Calculations on VFeRhPt (space group Pmmm) (+0.5% uniaxial strain along [001]) with r2SCAN+rVV10 (remark: doubtful) yield an average DOS within approximately ±0.2 eV of the Fermi level of 0.502 states/eV per atom, an average Fermi velocity of 3.936 10⁵ m/s, a DOS spin polarization near EF of -75.67 % and a maximum local spin moment of 3.151 μ_B. With r2SCAN+rVV10, we obtain for Li2MgZrSe4 (space group P2/m) a conduction-band effective mass of 0.44 m_e. Calculations on Ru2FePd5 (space group I4/mmm) with HSE06 (remark: not the ground state; doubtful) yield an elastic modulus C44 of 100.7 GPa, a ν_VRH of 0.328, a longitudinal acoustic velocity (polycrystalline average) of 4.833 km/s, a S-wave velocity of the polycrystalline material of 2.447 km/s and an elastic Debye temperature θD of 333.7 K. With r2SCAN+rVV10, we obtain for TiMoS2Te2 (space group P3m1) (remark: doubtful: it includes the strain energy of another functional's geometry) a ΔHf of -0.83 eV atom⁻¹. With HSE06, we obtain for PbNi2Sn2O7 (space group I4/mmm) (remark: not the ground state) a lowest optical phonon frequency at Γ (imaginary shown as negative) of -73.87 1/cm. Calculations on LaNiZnGa2 (space group I-4m2) with PBEsol+SOC yield an average DOS within approximately ±0.2 eV of the Fermi level of 0.785 states/eV per atom. With LDA, we obtain for La2MgZnN (space group P4/mmm) (at 3 GPa) an average DOS within approximately ±0.2 eV of the Fermi level of 0.671 states/eV per atom. Calculations on CuInS2 (space group R3m) with r²SCAN yield a Voigt–Reuss–Hill shear modulus of 23.61 GPa, a Young's modulus (Voigt–Reuss–Hill average) of 63.44 GPa, an energy relative to the I-42d phase of 72.61 meV per atom, a ν_VRH of 0.344, a longitudinal acoustic velocity (polycrystalline average) of 4.570 km/s and a S-wave velocity of the polycrystalline material of 2.232 km/s. Calculations on Li2Tl2STe2Se (space group C2) with r²SCAN yield a directional harmonic mean hole mass ⟨1/mh*⟩⁻¹ of 0.399 m_e, a highest Γ-point phonon frequency of the simulation cell of 355.1 1/cm and a mixing energy relative to Li2Tl2STe3 and Li2Tl2SSe3 in the C2 structure of 5.515 meV per atom. Calculations on HgZn4STe4 (space group R3m) (+1% uniaxial strain along [1-100], other dimensions held) with HSE06 yield a calculated smallest direct gap of 0.684 eV, a ΔE vs. the undeformed cell of 0.692 meV per atom and a longitudinal stress in uniaxial tension (+) or compression (−) of 0.767 GPa. Calculations on 2H-NbS2 (+2.4% biaxial strain in the (0001) plane) with rVV10 (remark: without LO-TO splitting) yield a highest Γ-point phonon frequency of 364 1/cm. When unstrained NbS2 (3-layer polytype, R3m) is measured, the highest zone-centre phonon is 450 cm⁻¹ (Raman spectroscopy). With GGA-PBEsol, we obtain for Cu2Fe2Te3S (space group C2) (remark: not the ground state) an average distance from the Fe site to its 4 nearest neighbors of 2.416 Å. With HSE06, we obtain for GaSn (space group P-6m2) (remark: doubtful: it relaxed to a cell whose proportions differ from the given one's by over 8%) a calculated bandgap energy of 0.00 eV. Calculations on SiC (space group Imm2) (+1.5% biaxial strain in the (001) plane) with r²SCAN yield a longest Si bond length in the first coordination shell of 1.957 Å and a relative change in the (001) interplanar spacing of -0.659 %. Calculations on half-Heusler TiPtGe (space group F-43m) (at 3 GPa) with ωB97X yield a calculated bandgap energy of 5.72 eV. Calculations on TiMoS4 (space group R3m) (-2.4% uniaxial strain along [1-100], other dimensions held) with GFN1-xTB (tight binding) (remark: doubtful: it relaxed to a cell whose proportions differ from the given one's by over 8%) yield a ΔE vs. the undeformed cell of 4.586 meV per atom and a longitudinal stress in uniaxial tension (+) or compression (−) of -3.666 GPa. Calculations on TiHf3B4 (space group Pmm2) with HSE06 yield an average volume per atom of 12.4 Å³/atom. Calculations on Au5Sn (space group C2) with r²SCAN yield an average distance from the Au site to its 12 nearest neighbors of 2.963 Å. Calculations on NaAuF6 (space group R-3m) (at 1.5 GPa) with LDA yield a lowest optical phonon frequency at Γ (imaginary shown as negative) of -92.05 1/cm. Calculations on Ba2SrPbPt2O6 (space group Cm) (+1.6% biaxial strain in the (010) plane) with OFR2 yield a calculated bandgap energy of 0.37 eV. Calculations on ordered Mg0.5Zn1.5Cu (space group P6/mmm) with r2SCAN+SOC yield an average volume per atom of 14.7 Å³/atom. With SOGGA, we obtain for Hf3TaC (space group Pm-3m) a lowest optical phonon frequency at Γ (imaginary shown as negative) of 108.7 1/cm. With r2SCAN+D3(BJ)-ATM, we obtain for MgZn5GeO8 (space group Immm) a directional harmonic mean hole mass ⟨1/mh*⟩⁻¹ of 0.852 m_e, a highest Γ-point phonon frequency of the simulation cell of 615.1 1/cm and a mixing energy relative to Mg6GeO8 and Zn6GeO8 in the Fm-3m structure of -0.342 meV per atom. Calculations on LaCuS2 (space group P3m1) with GGA-PBEsol yield a static dielectric constant κ of 15.5.